Calculated properties

WC run on hexagonal WSi2 (space group P6222) finished: mean atomic volume = 13 Å^3/atom [expt.: WSi2 (I4/mmm): volume = 13.48 Å³/atom (diffraction)]
rev-vdW-DF2 run on WTaSTe₃ (space group P3m1, No. 156), under 2 GPa finished: mean atomic volume = 23 Å^3/atom
PET-OMAD-S (machine-learned potential) run on ordered Ta₀.₅Nb₀.₅C (space group P6̄, No. 174) finished: mean atomic volume = 12 Å^3/atom
PBEsol run on Ru₂PtNi (space group P4/mmm, No. 123), under uniaxial strain of -2.4% in the [100] direction finished: mean atomic volume = 13 Å^3/atom
r2SCAN run on ZrMo₃N₄ (space group P3̄m1, No. 164) finished: mean atomic volume = 10 Å^3/atom
PBEsol run on NaCaLaCl₆ (space group P312, No. 149) finished: mean atomic volume = 28 Å^3/atom
optB88-vdW run on MgPtAgGa (space group F-43m), at 4 GPa finished: mean atomic volume = 16 Å^3/atom
PBEsol run on Sc₂TaNbAg₄ (space group Pmm2, No. 25) finished: mean atomic volume = 18 Å^3/atom
revPBE run on In₄GaAlN₆ (space group Cm, No. 8), under uniaxial strain of -2% in the [001] direction finished: mean atomic volume = 15 Å^3/atom
MACE-MPA-0 (machine-learned potential) run on Cu₂GaAlO₄ (space group P3̄m1, No. 164), +2.4% (101̄0) biaxial strain finished: mean atomic volume = 11 Å^3/atom
PBE run on L11 silver antimony ditelluride finished: mean atomic volume = 29 Å^3/atom [expt.: AgSbTe2 (P4/mmm): volume = 27.91 Å³/atom (293 K, diffraction)]
PBE run on W₄Hf₃Si₅ (space group Cm, No. 8), -0.75% (001) biaxial strain finished: mean atomic volume = 17 Å^3/atom